Within PBE, Sn2Si3C5 (Cm) (+1.2% uniaxial strain along [010]) is found to have a theoretical lowest direct band-gap energy E_dir of 1.732 eV.

Within PBEsol, monoclinic GaAlN₂ (gallium aluminum nitride) (Cm) (Cm order with 50% unlike pairs) is found to have an a of 11.55 angstrom, a unit cell dimension b of 3.147 angstrom, a cell parameter along the c axis of 7.457 angstrom, a mass per unit volume of 4.745 g/cm3, a ⟨d_NN⟩ of 1.905 angstrom and a conventional unit-cell parameter β of 105.0 degrees.

rhombohedral Al₄AsP₃ (R3m) (-2% uniaxial strain along [1-100]) was studied in PBE, where its average transverse strain equals 0.508 %.

In the lab, LiZnN (F-43m) shows a band gap of 1.91 eV (at an unstated temperature). Within GW (G₀W₀@PBE), Nowotny–Juza lithium zinc nitride is found to have a theoretical band-gap energy of 1.08 eV.

orthorhombic tungsten dioxydifluoride (Pmc2₁) (-1% biaxial strain in the (100) plane) was studied in rev-vdW-DF2 (remark: doubtful), where its longest center-to-vertex distance in the W coordination polyhedron equals 2.075 angstrom and its strain perpendicular to the (100) plane equals 0.381 %.

trigonal GaGe₂SbTe₅ (P3m1) (-1.5% biaxial strain in the (0001) plane) was studied in rev-vdW-DF2, where its D(E) averaged from about 0.2 eV below to about 0.2 eV above E_F equals 0.333 states/eV per atom, its energy relative to the unstrained structure equals 2.941 meV atom⁻¹ and its half-trace of the in-plane stress tensor (compression negative) equals -1.086 GPa.

As measured, Al0.5In0.5N (alloy, wurtzite, P63mc) has an optical gap of 2.56 eV (film, sputtered on sapphire, degenerate n-type 10^20-10^21 cm-3, Burstein-Moss shifted). Within RPBE+D3, trigonal InAlN₂ (indium aluminum nitride) (P3m1) (-0.5% biaxial strain in the (0001) plane) is found to have a theoretical band-gap energy of 1.07 eV.

trigonal Cd₃Mg₃SeTe₅ (P3m1) was studied in r²SCAN, where its theoretical lowest direct band-gap energy E_dir equals 1.201 eV.

In experiments on ZnS (F-43m), the band gap is 3.6 eV (sphalerite). zinc-blende ZnS (F-43m) was studied in GW (G₀W₀@PBE), where its theoretical lowest direct band-gap energy E_dir equals 3.129 eV.

Within PBEsol, orthorhombic WMoSi₄ (tungsten molybdenum silicide) (Cmmm) (+3% biaxial strain in the (100) plane) is found to have a D(E) averaged from about 0.2 eV below to about 0.2 eV above E_F of 0.113 states/eV per atom, an energy relative to the unstrained structure of 39.42 meV atom⁻¹ and a half-trace of the in-plane stress tensor (compression negative) of 14.54 GPa.

Within PBEsol, BaNiSe2 (R-3m) (+2% biaxial strain in the (0001) plane, other dimensions held) is found to have a net magnetization of 0.00 μB/atom.

Within PBEsol, orthorhombic MoSeTe (Pmmn) (remark: doubtful) is found to have a conduction-band effective mass of 0.55 mₑ.